DFT results

Si5C3Ge2 (space group Imm2) by r²SCAN -> atomic volume 13.9 Å^3/atom
In₂NAs (space group #156) by revPBE -> atomic volume 22.7 Å^3/atom
ordered Al₀.₅Ga₀.₅P₀.₅As₀.₅ (space group #26) by PBE+D3 -> atomic volume 22.0 Å^3/atom
rock-salt SrSe (space group Fm-3m), at 4 GPa by rSCAN -> atomic volume 28.6 Å^3/atom; vs lab value: SrSe (Fm-3m) at ambient pressure: volume = 30.23 Å³/atom (diffraction)
InAlGa₂N₃P (space group #6), biaxial ε_∥ = -2%, (001) plane by r²SCAN -> atomic volume 13.9 Å^3/atom
molybdenum, biaxial ε_∥ = +1.5%, (001) plane by PET-OMat-S (machine-learned potential) -> atomic volume 16.1 Å^3/atom; vs lab value: unstrained Mo (Im-3m): volume = 15.58 Å³/atom (diffraction)
wurtzite lithium bromide, under uniaxial strain of -4.5% in the [11̄00] direction by GGA-PBEsol -> atomic volume 24.2 Å^3/atom; vs lab value: unstrained LiBr (Fm-3m): volume = 20.81 Å³/atom (diffraction)
Mn₂CoNi (space group #123) by PET-OMat-S (machine-learned potential) -> atomic volume 12.0 Å^3/atom
BaPbHf2O6 (space group Pmm2), +0.8% uniaxial strain along [001] by MACE-MPA-0+D3(BJ) (machine-learned potential) -> atomic volume 14.6 Å^3/atom
2H-tantalum(IV) sulfide by PBE+D3(BJ) -> atomic volume 18.4 Å^3/atom; vs lab value: volume = 19.18 Å³/atom (diffraction)
MnP (space group P63/mmc) by GGA-PBE -> atomic volume 13.0 Å^3/atom; vs lab value: MnP (Pnma): volume = 12.34 Å³/atom (diffraction)
SiPCl (space group #1), under uniaxial strain of +1.6% in the [001] direction by PET-MAD-S 1.6+D3(BJ) (machine-learned potential) -> atomic volume 26.3 Å^3/atom
FeCo₄Ni₃ (space group #115) by MEAM (force field) -> atomic volume 11.2 Å^3/atom
YInAlN₃ (space group #99), at a pressure of 3 GPa by GGA-PBEsol -> atomic volume 11.9 Å^3/atom
HfSnS2Se2 (space group P2/m), +3% biaxial strain in the (100) plane by PBE+D3(BJ) -> atomic volume 24.4 Å^3/atom
ZrHf3O8 (space group C2/m), at 6 GPa by LDA -> atomic volume 11.9 Å^3/atom
HfGeSi₄N₈ (space group #6), biaxial ε_∥ = -1.2%, (001) plane by GFN1-xTB (tight binding) -> atomic volume 11.9 Å^3/atom
ordered Li₄Si₀.₅Ge₀.₅O₄ (space group #38), under uniaxial strain of +0.5% in the [010] direction by rigid-ion Morse (force field) -> atomic volume 9.5 Å^3/atom
Ga3PSb2 (space group P3m1), +1% uniaxial strain along [11-20] by PET-OMAD-S (machine-learned potential) -> atomic volume 25.7 Å^3/atom
ordered Sc₀.₅In₀.₅N (space group #166), biaxial ε_∥ = -1.2%, (0001) plane by GGA-PBE -> atomic volume 12.0 Å^3/atom
ordered Sc₀.₅Al₀.₅N (space group #166), under uniaxial strain of +3% in the [112̄0] direction by AM05 -> atomic volume 9.9 Å^3/atom
ordered InTe₀.₅Se₀.₅ (space group #8), Cm chemical order, 41% hetero-pairs by PBE+D3(BJ) -> atomic volume 32.4 Å^3/atom
TaWAl₁₀ (space group #149) by SevenNet-l3i5 (machine-learned potential) -> atomic volume 15.7 Å^3/atom
NaBaTiBiO₆ (space group #216), under uniaxial strain of +2% in the [001] direction by PET-OMAD-S (machine-learned potential) -> atomic volume 13.4 Å^3/atom
SnSi3O8 (space group Pmm2), +1% uniaxial strain along [001] by PET-MAD-S 1.6 (machine-learned potential) -> atomic volume 8.9 Å^3/atom
yttrium (space group #194), at a pressure of 6 GPa by GGA-PBEsol -> atomic volume 27.6 Å^3/atom
ordered Sn₀.₅Ge₀.₅S₀.₂₅Se₀.₇₅ (space group #6) by rVV10 -> atomic volume 26.2 Å^3/atom
tungsten(VI) oxide (space group #221) by GGA-PBEsol -> atomic volume 13.8 Å^3/atom; vs lab value: WO3 (P21/c): volume = 13.24 Å³/atom (diffraction)
Mg₁₆Tb₂Mn₇ (space group #38) by GGA-PBE -> atomic volume 21.2 Å^3/atom
Ti₄CoAlN₂ (space group #187) by r²SCAN -> atomic volume 12.3 Å^3/atom
CdSnO₂ (space group #99), at a pressure of 4.5 GPa by LDA -> atomic volume 14.7 Å^3/atom
ScInO₃ (space group #161), biaxial ε_∥ = -0.5%, (101̄0) plane by GGA-PBEsol -> atomic volume 12.1 Å^3/atom